When alpha-ZrI2 (space group P21/m) is calculated with r2SCAN+rVV10, the volume is 32.2 Å³/atom. In experiments on it, the volume is 31.61 Å³/atom (diffraction).
We ran r2SCAN+rVV10 on monoclinic PbTaO4 (space group #15) and found that its density is 9.43 g/cm³, its energy above competing phases is 34 meV/atom and its cohesive energy is 6.14 eV/atom.
When EuMg(CO3)2 (space group R-3) is calculated with DFT-r2SCAN (remark: the magnetic order is undecided), the magnetic moment is 0.70 μB/atom.
We ran DFT-r2SCAN on tetragonal TaNi6In (space group #123) and found that its density is 10.97 g/cm³, its energy above competing phases is -13 meV/atom, its cohesive energy is 5.02 eV/atom and its states at Fermi level is 0.13 per eV per atom.
We ran r2SCAN+D4 on monoclinic Hg7O6F2 (space group #5) and found that its volume is 16.2 Å³/atom.
We ran DFT-r2SCAN on trigonal Ti3FeCo2 (space group #164) and found that its volume is 13.3 Å³/atom.
We ran DFT-r2SCAN on orthorhombic RhO(OH) (space group #31) and found that its computed least direct gap is 1.66 eV.
We ran r2SCAN+U on CoMoO(PO4) (space group Imma) and found that its volume is 11.8 Å³/atom.
When rhombohedral HfOS (space group #166) is calculated with DFT-HSE06, the computed least direct gap is 3.75 eV.
When triclinic Zn3VSiN5 (space group #1) is calculated with DFT-HSE06, the computed least direct gap is 3.20 eV.
When K5Na3O4 (space group I-42m) is calculated with DFT-HSE06, the volume is 18.8 Å³/atom.
When triclinic Sr2PO3F3 (space group #2) is calculated with DFT-r2SCAN, the density is 4.06 g/cm³, the energy above competing phases is 13 meV/atom and the cohesive energy is 5.49 eV/atom.
When tetragonal Rb3Mn2Cl7 (space group #139) is calculated with r2SCAN+rVV10, the density is 3.15 g/cm³, the energy above competing phases is -2 meV/atom and the cohesive energy is 3.59 eV/atom. When it is measured, the density is 3.06 g/cm³ (Sr3Ti2O7 type, X-ray density).
We ran r2SCAN+U on tetragonal RbCoO2 (space group #122) and found that its formation energy is -1.39 eV/atom.
When monoclinic MgMn2N2 (space group #12) is calculated with DFT-r2SCAN, the largest atomic moment is 2.94 μB, the magnetisation is 0.00 T and the size of the spin polarisation at Fermi level is 0.0 %.
We ran DFT-r2SCAN on cubic LiZrIrSn (space group #216) and found that its volume is 17.6 Å³/atom.
We ran DFT-r2SCAN on rock-salt ZrN and found that its volume is 12.1 Å³/atom. In experiments on it, the volume is 11.99 Å³/atom (diffraction).
When tetragonal RbAuO (space group #139) is calculated with DFT-HSE06, the computed band gap is 2.73 eV.
When monoclinic BiXeF7 (space group #11) is calculated with DFT-r2SCAN, the computed band gap is 3.12 eV.
We ran the free ion's multiplets on cubic GdMgAg2 (space group #225) and found that its free f ion's effective moment at 300 K is 7.9 μB.
When Cs2TlAgF6 (space group Fm-3m) is calculated with DFT-r2SCAN, the magnetic moment is 0.00 μB/atom.
We ran r2SCAN+U+rVV10 on tetragonal K2LiFeCl6 (space group #140) and found that its volume is 23.3 Å³/atom.
We ran DFT-r2SCAN on Li2CoTe2 (space group Pmma) and found that its computed least direct gap is 0.81 eV.
We ran DFT-PBE on Hf4Ni7Sn6 (space group Im-3m) and found that its volume is 17.2 Å³/atom.